Computed values

Crystal & Symmetry & Case & Method & Cell volume per atom [A^3/atom] & experiment \\
\hline
NaS & Pm-3m & - & DFT (r2SCAN) & 19 & NaS (R-3m): volume 26.23 Å³/atom (diffraction) \\
ordered In$_{0.25}$Ga$_{0.375}$Al$_{0.375}$N & #8 & - & SevenNet-0 (machine-learned potential) & 12 & - \\
A15 Nb$_3$Ga & - & - & PET-OMat-S (machine-learned potential) & 17 & volume 17.21 Å³/atom (diffraction) \\
KBiTi2O6 & Fm-3m & at 8 GPa & DFT (r2SCAN) & 11 & - \\
SiO2 & P6222 & +1% uniaxial strain along [11-20] & Vashishta (force field) & 13 & unstrained SiO2 (P6222): volume 13.23 Å³/atom (diffraction) \\
B2 CoAl & - & - & PBE+SOC & 12 & - \\
ordered Sc$_{0.75}$Al$_{0.25}$N & #166 & -0.75% biaxial strain in the (10-10) plane & PET-MAD-S 1.6+D3(BJ) (machine-learned potential) & 10 & - \\
4H-Ge & P63/mmc & +1.2% biaxial strain in the (0001) plane & RPBE & 25 & unstrained Ge (Fd-3m): volume 22.63 Å³/atom (diffraction) \\
ordered Ba$_{0.5}$Sr$_{0.5}$TiO$_3$ & #25 & +0.75% uniaxial strain along [100] & DFT-PBEsol & 12 & - \\
Ba1 Pt1 Sb1 & #187 & - & DFT-PBEsol & 29 & - \\
H1 O2 Sc1 & #166 & - & rev-vdW-DF2 & 10 & - \\
Au1 Cu1 Ga2 O4 & #187 & at 3 GPa & PET-OMat-S (machine-learned potential) & 12 & - \\
Sn2GeSiO8 & Cmmm & +3% biaxial strain in the (001) plane & DFT-PBE & 11 & - \\
Al1 C1 Ti1 W1 & #187 & P-6m2 order with 33% unlike pairs & DFT (LDA) & 13 & - \\
quaternary Heusler MnCoNiSn & F-43m & - & rVV10 & 14 & - \\
Ba2 Nb1 O6 Sc1 & #123 & - & DFT-PBEsol & 14 & - \\
rutile GeO$_2$ & #136 & at 7.5 GPa & PBE+D3 & 9 & GeO2 (P42/mnm) at ambient pressure: volume 9.23 Å³/atom (diffraction) \\
Ba4GeBr4 & P-43m & - & DFT-PBEsol & 46 & - \\
Ta1 W1 & #65 & - & PET-OMat-S (machine-learned potential) & 17 & - \\
Co3 Mg1 O4 & #6 & - & rigid-ion Morse (force field) & 12 & - \\
Se & #221 & - & DFT (r2SCAN) & 22 & Se (P21/c): volume 30.13 Å³/atom (diffraction) \\
C3 Si2 Sn1 & #119 & - & MACE-MPA-0+D3(BJ) (machine-learned potential) & 12 & - \\
ordered Si$_{0.5}$Ge$_{0.5}$ & #194 & - & GFN1-xTB (tight binding) & 19 & - \\
Cu1 In1 Pt1 & #216 & - & MACE-MPA-0 (machine-learned potential) & 18 & - \\